{"formula": "tetragonal Ba₂PdF₆", "sg": "#139", "xc": "mBEEF", "remark": "doubtful: a missing or small moment may come from starting with too little spin, or none", "density of states within about 0.2 eV of the Fermi energy [states/eV per atom]": 0.158}
{"formula": "orthorhombic Mn₂Fe₅Ni", "sg": "#44", "xc": "MEAM (force field)", "bulk elastic modulus [GPa]": 164}
{"formula": "tetragonal MgGa₆Al", "sg": "#123", "case": "5 GPa", "xc": "DFT-HSE06", "volume [Å³ per atom]": 16.7}
{"formula": "TiW2Al5", "sg": "P4/mmm", "xc": "MACE-MPA-0 (machine-learned potential)", "remark": "without LO-TO splitting", "highest phonon wavenumber at q = 0 (without LO–TO splitting) [cm-1]": 309}
{"formula": "matlockite-type bismuthyl bromide", "experimental value": "BiOBr (layered BiOBr, P4/nmm): refractive index 2.2 (nanostructure, at 1550 nm, in the basal plane, spectral ellipsometry)", "xc": "GW (G0W0 from PBE)", "onset energy of strong light absorption (abs. coeff. 10/μm) [eV]": 4.675, "reflectance (589 nm) [%]": 17.63, "index of refraction n for 589 nm light": 2.448, "extinction coefficient κ (λ = 589 nm)": 0.000, "index of refraction n for 193 nm light": 3.007, "extinction coefficient κ (λ = 193 nm)": 2.357}
{"formula": "trigonal BeSnZnSe₃", "sg": "#156", "xc": "DFT-r2SCAN", "remark": "doubtful: it relaxed to a cell whose proportions differ from the given one's by over 8%", "E_f [eV atom⁻¹]": -0.51}
{"formula": "ZrNb3Se8", "sg": "R-3m", "case": "+2.4% biaxial strain in the (0001) plane", "xc": "MS-PBEl", "density of states within about 0.4 eV of the Fermi energy [states/eV per atom]": 0.559}
{"formula": "hexagonal MgV₂B₆", "sg": "#191", "xc": "DFT-r2SCAN", "density of states within about 0.2 eV of the Fermi energy [states/eV per atom]": 0.245, "G_H [GPa]": 235.4, "VRH-averaged elastic modulus E [GPa]": 533.7, "C11 [GPa]": 644.6, "C12 [GPa]": 77.65, "C13 [GPa]": 85.83}
{"formula": "tetragonal K₂NaSnOF₅", "sg": "#107", "xc": "DFT-HSE06", "volume [Å³ per atom]": 16.0}
{"formula": "MoCoSi", "sg": "F-43m", "xc": "DFT-r2SCAN", "net magnetization [Bohr magnetons per atom]": 0.30}
{"formula": "monoclinic PbSn₂ZnSe₄", "sg": "#10", "xc": "DFT-PBEsol", "density of states within about 0.2 eV of the Fermi energy [states/eV per atom]": 0.122}
{"formula": "chalcopyrite silver aluminum disulfide", "case": "under biaxial strain of -2% in the (100) plane", "xc": "DFT-PBEsol", "total energy per atom referenced to zero strain [meV atom⁻¹]": 3.636, "average in-plane normal stress (+ tensile, − compressive) [GPa]": -1.341}
{"formula": "hexagonal Mo₂AlN", "sg": "#194", "xc": "DFT-r2SCAN", "density [g cm⁻³]": 7.602, "nearest-neighbor distance averaged over all atoms [angstrom]": 2.314, "lattice parameter a [angstrom]": 2.833, "unit cell dimension c [angstrom]": 14.64, "mean Al-site bond distance (CN = 12) [angstrom]": 2.808}
{"formula": "orthorhombic ruthenium monoboride", "sg": "#71", "xc": "DFT-r2SCAN", "density of states within about 0.2 eV of the Fermi energy [states/eV per atom]": 0.293, "Fermi velocity averaged over the Fermi surface [10⁵ m/s]": 6.523, "G_H [GPa]": 157.8, "VRH-averaged elastic modulus E [GPa]": 403.9, "VRH Poisson's ratio": 0.280, "polycrystalline longitudinal sound velocity [km/s]": 7.546}
{"formula": "tetragonal Nb₄Ru₅Al", "sg": "#123", "case": "lattice parameters set to Mo₄Ru₅Al values", "xc": "DFT-r2SCAN", "density of states within about 0.2 eV of the Fermi energy [states/eV per atom]": 1.023}
{"formula": "Nb3WFe2", "sg": "P4/mmm", "xc": "MACE-MPA-0 (machine-learned potential)", "volume [Å³ per atom]": 15.5}
{"formula": "rhombohedral In₂Sn₃S₃Te₃", "sg": "#160", "case": "lattice parameters set to In₂Ge₃S₃Te₃ values", "xc": "DFT-HSE06", "density of states within about 0.4 eV of the Fermi energy [states/eV per atom]": 0.248}
{"formula": "orthorhombic SrCu₂O₃", "sg": "#59", "xc": "DFT (LDA)", "volume [Å³ per atom]": 12.6}
{"formula": "rhombohedral LaTlSe₂", "sg": "#166", "xc": "MACE-MPA-0 (machine-learned potential)", "volume [Å³ per atom]": 33.1}
{"formula": "orthorhombic TaMoN₂", "sg": "#25", "case": "ordered Pmm2 structure with 33% unlike-atom pairs", "xc": "DFT-HSE06", "density of states within about 0.4 eV of the Fermi energy [states/eV per atom]": 0.338}
{"formula": "Ba2Si3O8", "sg": "P21", "case": "+0.75% biaxial strain in the (001) plane", "xc": "DFT-HSE06", "calculated lowest direct bandgap [eV]": 6.252}
{"formula": "rhombohedral Cu₃TeS₃F", "sg": "#160", "xc": "DFT-PBEsol", "bulk elastic modulus [GPa]": 72}
{"formula": "orthorhombic Sr₄In₃Al", "sg": "#25", "case": "shear strain of +2.4% between the [100] and [001] directions", "xc": "DFT-r2SCAN", "nearest-neighbor distance averaged over all atoms [angstrom]": 3.227, "minimum first-shell distance around Al [angstrom]": 2.965, "largest Al–ligand distance in the first coordination shell [angstrom]": 2.965}
{"formula": "rhombohedral CsOsBr₆", "sg": "#166", "case": "1 GPa", "xc": "DFT-PBEsol", "maximum local spin moment [μB]": 1.794}
{"formula": "tetragonal AuAg₄", "sg": "#139", "xc": "HSE12s", "calculated band gap E_g [eV]": 0.00}
{"formula": "dolomite CaMgC₂O₆", "xc": "GW (G0W0 from PBEsol)", "calculated lowest direct bandgap [eV]": 8.988}
{"formula": "rhombohedral COSe", "sg": "#160", "xc": "DFT (LDA)", "remark": "without LO-TO splitting", "highest phonon wavenumber at q = 0 (without LO–TO splitting) [cm-1]": 1986}
{"formula": "monoclinic Ta₃HfO₈", "sg": "#13", "xc": "DFT-PBEsol", "highest Γ-point phonon frequency of the simulation cell [cm-1]": 628.9, "relative energy E_rel (reference: I4/mmm ordering) [meV atom⁻¹]": -16.86}
{"formula": "tetragonal Ge₇Si", "sg": "#115", "xc": "DFT (LDA)", "remark": "doubtful: it includes the strain energy of another functional's geometry", "E_f [eV atom⁻¹]": 0.02}
{"formula": "monoclinic Si₇C", "sg": "#6", "case": "2.5 GPa", "xc": "PET-OMat-S (machine-learned potential)", "volume [Å³ per atom]": 17.1}
{"formula": "orthorhombic Mo₂SSe₃", "sg": "#25", "xc": "HSE06+D3", "relative energy E_rel (reference: P21/m ordering) [meV atom⁻¹]": 0.834}
{"formula": "CH6F6N3As", "sg": "R-3m", "xc": "r²SCAN+D3(BJ)", "remark": "without LO-TO splitting", "highest phonon wavenumber at q = 0 (without LO–TO splitting) [cm-1]": 3694}